YBi₇Si₈O₂₈ (#5) | r2SCANh | mean atomic volume: 14 Å^3/atom
InGa₃N₄ (#8) | r2SCAN+rVV10 | enthalpy of formation: -0.5 eV atom⁻¹
Ra₃LaMn₂O₈ (#38) | r2SCAN | mean atomic volume: 15 Å^3/atom
Nb15CoB16 (Cmm2) | r2SCAN | highest magnetic moment on any atom: 1.78 μB | magnetization: 0.00 T | Fermi-level spin polarization magnitude: 0.00 % | E(lowest non-FM order) − E(FM): -33 meV per magnetic atom
CaNb₂O₆ (#12) | r2SCAN | crystal density: 4.31 g cm⁻³ | energy above the convex hull of competing phases: 16 meV atom⁻¹ | cohesive energy: 6.67 eV atom⁻¹ [experimental value: CaNb2O6 (Pbcn): density = 4.72 g/cm³]
Hg₂BeTe₃ (#9) | r2SCAN+rVV10 | enthalpy of formation: -0.2 eV atom⁻¹
W₅N₆ (#193), Si in an interstitial position (Siᵢ) | r2SCAN | binding energy E_b of one inserted Si atom: -3.65 eV | ΔV_rel(Si_i): 7.5 Å3 | difference in total cell magnetic moment (with minus without one interstitial Si atom): 0.00 μB
LaBiO₃ (#161), Be dopant on a Bi site (Be_Bi) | the study of a defect (r2SCAN, against HSE06's band edges) | defect formation energy at mid-gap under the most favorable growth conditions: 1.04 eV
Ag2GaBS4 (I-4) | r2SCAN | calculated minimum vertical gap between the valence and conduction bands: 2.25 eV
Ag₂₆CrF₂₇ (#225), (100) surface | r2SCAN (remark: perhaps lowered by a distortion) | γ_surf: 0.4 J m-2
C40 NbSi2 (P6222) | r2SCAN+rVV10 | shear elastic modulus: 154 GPa | elastic modulus (E): 363 GPa [experimental value: shear modulus = 153.2 GPa (single crystal, resonant ultrasound spectroscopy), Young's modulus = 362.8 GPa (single crystal, resonant ultrasound spectroscopy)]
Ca₃Sn₂O₇ (#36) | G₀W₀@r2SCAN (with r2SCAN's spin-orbit coupling added) | minimum vertical band gap from one-shot GW with spin-orbit coupling: 5.12 eV | calculated E_g,dir − E_g (G0W0+SOC): 0.06 eV